| formula | symmetry | case | theory | IP [eV] | expt. |
|---|---|---|---|---|---|
| MnTe | F-43m | (110) surface | r²SCAN+rVV10 | 5.82 | MnTe (P63mc): ionisation energy = 5 eV (film, UPS work function plus XPS valence-band maximum) |